Simulation summary

Within GGA-PBE, rutile GeO2 (started as rutile) is found to have a crystal density of 5.937 g/cc, a ⟨dNN⟩ of 1.901 Å, a cell parameter a of 4.486 Å, a c-axis length of 2.908 Å and a shortest Ge nearest-neighbor distance of 1.901 Å. When it is measured, the density is 6.26 g/cm³ (rutile, X-ray) and a = 4.396 Å (298 K, X-ray powder diffraction). B1 InN (-1.5% biaxial strain in the (001) plane) was studied in GGA-PBEsol, where its crystal density equals 8.705 g/cc, its ⟨dNN⟩ equals 2.286 Å, its shortest N–neighbor distance in the first coordination shell equals 2.286 Å, its d_max from N to its first coordination shell equals 2.352 Å and its ε⊥ (normal to the (001) plane) equals 1.361 %. As measured, unstrained InN (P63mc) has a density of 6.81 g/cm³ (298 K). Within GGA-PBE, MgCdCo2O4 [P3m1] (remark: not the ground state) is found to have a crystal density of 5.064 g/cc, a ⟨dNN⟩ of 2.007 Å, a cell parameter a of 3.326 Å, a c-axis length of 21.81 Å and an average Co-site bond length (4 nearest neighbors) of 1.992 Å. Cu3Hg3P4 [P-43m] was studied in GGA-PBEsol, where its crystal density equals 8.128 g/cc, its ⟨dNN⟩ equals 2.493 Å, its cell parameter a equals 5.720 Å and its average Hg-site bond length (8 nearest neighbors) equals 2.862 Å. Within GGA-PBE, Sn3Se2 [P21/m] is found to have a crystal density of 5.801 g/cc, a ⟨dNN⟩ of 2.845 Å, a cell parameter a of 7.938 Å, a unit-cell parameter b of 4.161 Å, a c-axis length of 9.151 Å and a β angle of the conventional unit cell of 103.2 °. PbMgSSe [P-6m2] was studied in PBE+D3(BJ), where its crystal density equals 4.475 g/cc, its ⟨dNN⟩ equals 2.573 Å, its cell parameter a equals 4.697 Å, its c-axis length equals 13.30 Å and its average Mg-site bond length (4 nearest neighbors) equals 2.656 Å. Within GGA-PBEsol, TaNbC2 [P4/mmm] is found to have a crystal density of 11.28 g/cc and a ⟨dNN⟩ of 2.221 Å. Fe3N4 [Fd-3m] was studied in GGA-PBE, where its crystal density equals 5.913 g/cc, its ⟨dNN⟩ equals 1.829 Å, its cell parameter a equals 7.949 Å and its average N-site bond length (4 nearest neighbors) equals 1.911 Å. Within GGA-PBE, Nb is found to have a crystal density of 8.547 g/cc, a ⟨dNN⟩ of 2.862 Å, a cell parameter a of 3.305 Å and an average Nb-site bond length (8 nearest neighbors) of 2.862 Å. As measured, it has a density of 8.57 g/cm³ (at STP) and a = 3.294 Å. Within GGA-PBEsol, FeMnB [Ima2] is found to have a crystal density of 7.959 g/cc, a ⟨dNN⟩ of 2.099 Å, a cell parameter a of 4.093 Å, a unit-cell parameter b of 4.980 Å, a c-axis length of 4.978 Å and an average Mn-site bond length (15 nearest neighbors) of 2.438 Å. Within GGA-PBEsol, PtNiGe3 [P3m1] is found to have a crystal density of 9.742 g/cc, a ⟨dNN⟩ of 2.473 Å, a cell parameter a of 3.989 Å, a c-axis length of 5.835 Å and a mean first-shell distance ⟨R⟩ for the Ge site of 2.779 Å. TaRuRhCo [Pmmm] was studied in GGA-PBEsol, where its crystal density equals 13.74 g/cc, its ⟨dNN⟩ equals 2.653 Å, its cell parameter a equals 3.733 Å, its unit-cell parameter b equals 3.771 Å, its c-axis length equals 3.811 Å and its average Rh-site bond length (12 nearest neighbors) equals 2.667 Å. Within GGA-PBE, MgC2 [I4/mmm] is found to have a crystal density of 2.146 g/cc, a ⟨dNN⟩ of 1.568 Å, a cell parameter a of 3.646 Å, a c-axis length of 5.627 Å and an average Mg-site bond length (10 nearest neighbors) of 2.560 Å. Experimentally, it has c = 5.03 Å (CaC2 type). Experimentally, MgC2 (tetragonal, P42/mnm) has a density of 2.1 g/cm³. Sr5Ge3H [I4/mcm] was studied in GGA-PBE, where its crystal density equals 4.147 g/cc, its ⟨dNN⟩ equals 2.717 Å, its cell parameter a equals 8.191 Å, its c-axis length equals 15.68 Å and its mean first-shell distance ⟨R⟩ for the Sr site equals 2.909 Å. Within GGA-PBE, TlAlSiO4 [P63] is found to have a crystal density of 4.915 g/cc, a ⟨dNN⟩ of 1.856 Å, a cell parameter a of 5.320 Å, a c-axis length of 8.918 Å and an average Tl-site bond length (9 nearest neighbors) of 3.096 Å. NbSiC2 [P3m1] was studied in GGA-PBE, where its crystal density equals 4.875 g/cc, its ⟨dNN⟩ equals 1.974 Å, its cell parameter a equals 3.218 Å and its average Nb-site bond length (4 nearest neighbors) equals 2.076 Å.